WFe2Al (P4/mmm), (110) surface, 16.1 Å film; EAM (force field); surface formation energy: 2.02 J m-2
Cu2GdSi2 (I4/mmm, #139), (100) surface plane, 4.0 Å thick film; TM; spin polarisation in the vicinity of the Fermi level: 18.05 %; maximum site-projected spin moment: 6.782 Bohr magnetons
Lu6IrTe2 (P-62m); DFT (LDA); density of states within about 0.4 eV of the Fermi energy: 0.873 states/eV per atom
Fr2VOF5 (I4mm), (100) surface, 6.3 Å film; DFT (r2SCAN); valence band maximum below the vacuum level: 7.75 eV
O3TiZn (Cmc21, #36); DFT (PBEsol); calculated min. direct gap: 2.524 eV; vs expt.: O3TiZn (R-3): band gap = 3.06 eV
MoN (P3m1), V substituting for Mo, 1 in 18; r2SCAN+SOC (remark: doubtful: it includes the strain energy of another functional's geometry); ΔE_sub: -2.03 eV
Cs2MgCl4 (I4/mmm); DFT (PBEsol); formation energy from the elements: -2.04 eV atom⁻¹
kesterite Cu2ZnSnSe4 (I-4), Na substituting for Cu (site 2 of 2), 1 in 10; DFT (r2SCAN); unit-cell parameter a: 5.751 Å; lattice parameter c: 11.41 Å; avg. dopant–NN distance (4 neighbors): 2.717 Å; ΔV_atom/V_atom: 2.113 %
TaRu2In (P4/mmm), Cd substituting for In, 1 in 8; hybrid DFT (HSE06); calculated energy of the lowest unoccupied state relative to the highest occupied state: 0.000 eV
Ge2Ru2Y (I4/mmm, #139); DFT (r2SCAN); mean atomic volume: 17.6 Å³ per atom; vs expt.: volume = 17.56 Å³/atom (diffraction)
VNi (Pnma), Nb substituting for V (10-fold site), 1 in 16; DFT (r2SCAN); unit-cell parameter a: 9.596 Å; b-axis length: 3.962 Å; lattice parameter c: 5.014 Å; avg. dopant–NN distance (10 neighbors): 2.566 Å; ΔV_atom/V_atom: 1.366 %
AlFe3Ge (R-3m, #166), (10-11) surface plane, 4.2 Å thick film; HISS; density of states within about 0.2 eV of the Fermi energy: 0.297 states/eV per atom; spin polarisation in the vicinity of the Fermi level: 20.91 %; maximum site-projected spin moment: 3.006 Bohr magnetons
PdTl2Br2Cl4 (I4/mmm), (100) surface, 13.9 Å film; DFT (PBEsol); surface formation energy: 0.09 J m-2
Se4Te3 (C2/m, #12), neutral missing Te atom (site 2 of 2), 35-atom cell, Te-rich growth conditions; r2SCAN+D3(BJ); E_f: -0.33 eV
AlO3Sc, (010) film, roughly 8 angstroms thick, using the ordered phase's crystallographic axes; hybrid DFT (HSE06); electron affinity: 1.49 eV
InPSr (P4/nmm, #129), (110) surface plane, 9.1 Å thick film; HSE12 (remark: doubtful: it includes the strain energy of another functional's geometry); surface formation energy: 0.38 J m-2
YNi2In (P63/mmc); MACE-MPA-0 (machine-learned potential); B0: 75 GPa
AlNbO4 (P2/c, #13), neutral missing O atom (next to 2 Al and 1 Nb), 48-atom supercell; DFT (r2SCAN); average outward breathing displacement of the defect's nearest neighbours: 0.307 Å; maximum host-atom displacement: 0.505 Å
Ag4Ti3 (I4/mmm, #139); hybrid DFT (HSE06); calculated band gap: 0.00 eV
CoGaGe, (110) film, roughly 10 angstroms thick, using the ordered phase's crystallographic axes, outermost cobalt atoms replaced by iron; DFT (PBEsol); net spin moment: 0.21 μB per atom
Ta (Im-3m, #229); EAM (force field); GH: 68.18 GPa; Hill-averaged Young's modulus: 182.9 GPa; C11: 261.0 GPa; C12: 158.1 GPa; C44: 82.33 GPa; Poisson's ratio (Voigt–Reuss–Hill average): 0.342; vs expt.: shear modulus = 69 GPa (0 K), Young's modulus = 186 GPa (body-centered cubic, 298 K), C11 = 260.9 GPa (single crystal, 300 K), C12 = 161 GPa (bcc, single crystal, 298 K), C44 = 82.5 GPa (single crystal, 293 K, adiabatic), Poisson's ratio = 0.341 (300 K)
NiPd2Sc (P4/mmm, #123); MACE-MPA-0 (machine-learned potential); formation energy from the elements: -0.68 eV atom⁻¹
CN3Nb2Ta2 (P-3m1, #164), (11-20) surface plane, 6.1 Å thick film; optB88-vdW; calculated band gap: 0.00 eV
Re2S3Se (P-1), sheet, 1 layer; DFT (LDA) (remark: doubtful: it includes the strain energy of another functional's geometry); formation energy from the elements: -0.62 eV atom⁻¹
Pt2Al3 (P-3m1), Hg substituting for Al (6-fold site), 1 in 18; hybrid DFT (HSE06); ΔE_sub: 2.42 eV
HfSnPt2S8 (Cm), Bi substituting for Sn, 1 in 4; DD-r2SCANH; net spin magnetic moment per cell: 1 Bohr magnetons; maximum site-projected spin moment: 0.116 Bohr magnetons
Ti3Au4 (I4/mmm), (100) surface, 5.0 Å film; DFT (PBEsol) (remark: doubtful: the cell isn't fully relaxed); work function: 4.10 eV
La12AlSn3 (P4/mmm), neutral Ne interstitial, 32-atom cell; DFT (r2SCAN); density of states within about 0.4 eV of the Fermi energy: 1.046 states/eV per atom
Ge3Ni2Zr2 (Cmcm, #63); DFT (PBEsol); mean atomic volume: 15.4 Å³ per atom
AgF6K (R-3m, #166), Hg atom occupying an Ag lattice site, 1/4 substitution; DFT (PBEsol); calculated energy of the lowest unoccupied state relative to the highest occupied state: 0.000 eV
BaGePdSi2 (I4mm, #107), (100) surface plane, 4.4 Å thick film; optPBE-vdW (remark: doubtful: it includes the strain energy of another functional's geometry); surface formation energy: 0.81 J m-2
CaIrP (I41md), (110) surface, 11.7 Å film; DFT (r2SCAN); surface formation energy: 1.14 J m-2